DFT results

PBEsol gives the ordered Ge0.75Si0.25 (11-20) surface (space group R3m) (slab thickness 6.0 Å, H-passivated) a CBM depth below vacuum of 3.16 eV. PBE gives ordered Mg1.5Zn0.5In (space group P-62m) a DOS within ~0.2 eV of EF of 0.383 states/eV per atom, a polycrystalline shear modulus in the Voigt-Reuss-Hill approximation of 10.99 GPa, a VRH Young's modulus of 30.22 GPa, a c11 of 57.30 GPa, a c12 of 30.72 GPa and a c13 of 29.97 GPa. PBE predicts that the (100) surface of LaSi2NbO8 (space group I-4m2) (7.0 Å film) has a CBM depth below vacuum of 4.64 eV. PBEsol gives a film, in (110) orientation, of niobium metal (Nb) (thickness ≈ 9 Å) a DOS within ~0.2 eV of EF of 1.347 states/eV per atom. MACE-MPA-0 (machine-learned potential) gives B4P3N (space group Pm-3m) a formation energy per atom of 0.86 eV atom⁻¹. PBE gives a film, in (100) orientation, of palladium indium antimonide Pd2InSb (film thickness ~8 Å, plane indexed on the ordered lattice, Sn replacing the outermost In atoms) an electron work function of 4.37 eV. PBE gives In4Al2As3Sb3 (space group P3m1) a calculated energy separation between the highest filled and lowest empty states of 0.000 eV. PET-OMat-S (machine-learned potential) predicts that ordered PbSnSTe0.25Se0.75 (space group R3m) has a formation energy per atom of -0.46 eV atom⁻¹. PET-MAD-S 1.6 (machine-learned potential) predicts that rhombohedral BTO (space group R3m) has an average volume per atom of 13.0 Å^3/atom. In experiments on it, the volume is 12.85 Å³/atom (diffraction). r2SCAN gives the indium gallium aluminum nitride InGaAl4N6 (space group Cm) a formation energy per atom of -1.17 eV atom⁻¹. PBE+D3(BJ) gives tantalum ditelluride (TaTe2) (space group P63mc) an average volume per atom of 25.3 Å^3/atom. In experiments on TaTe2 (C2/m), the volume is 26.32 Å³/atom (diffraction). HSE06@PBE gives ordered In0.25Ga0.25Al0.5P (space group Cm) a calculated smallest direct gap of 2.348 eV. PBE predicts that the β-germanium(IV) nitride (0001) surface (4.7-Å-thick slab) has a CBM depth below vacuum of 5.77 eV. Stillinger-Weber (force field) gives CdHgTe2 (space group P-4m2) a K0 of 42 GPa. r2SCAN gives ordered Sc0.5In0.5N (space group P4/mmm) a K0 of 198 GPa. PBE gives aluminum-site germanium in intermetallic MnInAl (space group Fmmm) (12.5% Ge substitution) a DOS within ~0.4 eV of EF of 0.581 states/eV per atom, a degree of spin polarisation around EF of -16.47 %, a total spin magnetic moment of the cell of 14.42 Bohr magnetons and a maximum spin magnetic moment on a single atom of 2.293 Bohr magnetons.